Computed values

LDA gives rock-salt PbSe (001) in Fm-3m (15.3 Å film) (remark: doubtful: it includes the strain energy of another functional's geometry) a surface energy of 0.33 J/m².
PBE+D3 gives the (110) surface of KHS in P21/m (9.5 Å film) an ionization potential of 4.58 eV.
LDA gives the (001) surface of α-MoSi2 in I4/mmm (7.8 Å film) a work function of 4.59 eV. In experiments on MoSi2 (I4/mmm), the work function is 4.73 eV.
MACE-MPA-0 (machine-learned potential) predicts that W3Mo4 in C2/m (remark: without LO-TO splitting) has a top optical phonon of 236 cm⁻¹.
PBEsol gives neutral V_Ge (site 4 of 4) in Ti9WGe6 in Amm2 (32-atom cell) a density of states within about 0.4 eV of the Fermi level of 0.825 states/eV per atom.
PBEsol gives YRu2P2 (100) in I4/mmm (4.0 Å film) a mean distance to the nearest neighbour of 2.389 Å, a distance between the film's outermost nuclei of 2.075 Å and a shortest distance between two atoms of 2.274 Å.
PBEsol gives ordered InGa0.5Al0.5O3 in Cm a density of 6.248 g/cm³, a mean distance to the nearest neighbour of 1.947 Å, a lattice constant a of 11.23 Å, a lattice constant b of 3.101 Å, a lattice constant c of 6.654 Å and a β of the conventional cell of 104.3 °.
PBEsol gives Ga3PAs2 (100) in I-4m2 (5.9 Å film) an ionization potential of 5.08 eV.
LDA predicts that MgAl4 (010) in P-1 (4.7 Å film) has a density of states within about 0.2 eV of the Fermi level of 0.425 states/eV per atom.
PBE gives Pt substituting for Ir in LaIrIn5 in P4/mmm (1 in 4) (remark: doubtful: it includes the strain energy of another functional's geometry) a substitution energy of -0.70 eV.
PBE gives LaNiBP in P4/nmm (remark: doubtful: it includes the strain energy of another functional's geometry) an energy of formation of -0.72 eV per atom.
PBE predicts that RbLuSe2 in R-3m has a lattice constant a of 4.164 Å, a lattice constant c of 23.93 Å, a density of 5.798 g/cm³, a mean distance to the nearest neighbour of 2.997 Å and a shortest distance between two atoms of 2.850 Å. Experiment gives it a = 4.129, c = 23.614 Å (153 K, X-ray diffraction).
PBEsol gives ordered Ba0.5Sr0.5Hf3O6 in R3m (remark: doubtful: it includes the strain energy of another functional's geometry) an energy of mixing from BaHf3O6 and SrHf3O6 in the R3m structure of -1.590 meV/atom.
PBEsol gives P_N (next to 3 Ta and 3 W) in TaW2CN2 in Cm (25% P) a density of states within about 0.4 eV of the Fermi level of 0.281 states/eV per atom.
PBE predicts that Sb_Ge in ordered NiGe0.25Si0.75 in R3 (1 in 4) (remark: doubtful: it includes the strain energy of another functional's geometry) has a substitution energy of 1.44 eV.
PBEsol gives Na2MnCl4 (010) in Pbam (11.8 Å film) an electron affinity of 3.47 eV.
LDA predicts that neutral V_C in Al2CO in P-6m2 (32-atom cell, from the pure elements) (remark: doubtful: it includes the strain energy of another functional's geometry) has a defect formation energy of 4.28 eV.
PBEsol gives AgSe in F-43m a density of states within about 0.4 eV of the Fermi level of 0.787 states/eV per atom.
vdW-DF predicts that neutral V_Se (site 1 of 4) in SnSSe in P3m1 (36-atom cell, from the pure elements) (remark: doubtful: it includes the strain energy of another functional's geometry) has a defect formation energy of 0.75 eV.
r²SCAN+D3(BJ) predicts that a two-dimensional structure of ordered Zr0.5Ti0.5PCl in Pm (2 layers) (remark: doubtful) has an ionization potential of 6.71 eV.
PBEsol gives NaBi in P4/mmm a volume of 27.8 Å³ per atom.
PBE+D3(BJ) gives a sheet of Sn3GeS4Se4 in P3m1 (2 layers) (remark: doubtful) a hole mass (harmonic mean over directions) of 0.405 m_e.
LDA gives ordered Cd0.5Zn0.5Te in P3m1 a volume of 30.4 Å³ per atom.
r2SCAN gives Zr3Te2S in R32 a calculated band gap of 0.00 eV.